Computed values

When RuPt₂Te₆ [C2/m, #12] is calculated with PET-OMAD-S (machine-learned potential), the volume per atom is 24.1 Å^3/atom. When ice VIII (H2O) [I41/amd] is calculated with LDA, the volume per atom is 5.3 Å^3/atom. In the lab, it shows a volume of 6.20 Å³/atom (diffraction). When GeSn₂N₄ [P2₁/m, #11] (+5.4% shear strain between [100] and [010]) is calculated with PBEsol, the E(ε) − E(0) is 4.399 meV per atom and the shearing stress (τ) is 1.718 GPa. When B4 ZnO (-1.5% uniaxial strain along [0001]) is calculated with rigid-ion Morse (force field), the E(ε) − E(0) is 0.714 meV per atom and the stress along the uniaxial loading direction (positive for tension) is -1.270 GPa.